Computed values

Rh3Ge7 [Im-3m], (110) surface by r²SCAN → work function 4.53 eV
GaHf4N3 [P63/mmc], (10-12) surface by r²SCAN → work function 3.25 eV
Zr2ZnAl3 [R-3m], (01-15) surface by r²SCAN → work function 3.97 eV
Li4CuAgGe2 [R-3m], (10-14) surface by r²SCAN+rVV10 → work function 2.69 eV
AcGaN [R-3m], (11-20) surface by r²SCAN → work function 2.92 eV
Sc2Pd3Ga [P-3m1], (11-20) surface by r²SCAN → work function 3.82 eV
Sc2Au [Pnma], (210) surface by r²SCAN → work function 3.71 eV
MgNiAl4 [Pmma], (211) surface, no spin by r²SCAN → work function 4.19 eV
Ti3GaC [Cmcm], (130) surface by GGA-PBEsol → work function 4.12 eV
Ruddlesden-Popper Sr3Cr2O7, (001) surface by r²SCAN → work function 2.98 eV
ThSi2 [I41/amd], (105) surface by r²SCAN → work function 3.58 eV
2H-TaS2, (0001) surface by r²SCAN+D4 → work function 6.08 eV; vs lab value: TaS2 (P63/mmc): work function = 5.6 eV
NiCuAl [Cmcm], (001) surface, no spin by r²SCAN → work function 4.78 eV
V5GeSi2 [I4/mcm], (310) surface by r²SCAN → work function 4.31 eV
Pd13B2 [P-1], (010) surface by RPBE → work function 4.50 eV
Sc4As2O [I4/mmm], (103) surface by r²SCAN+rVV10 → work function 2.89 eV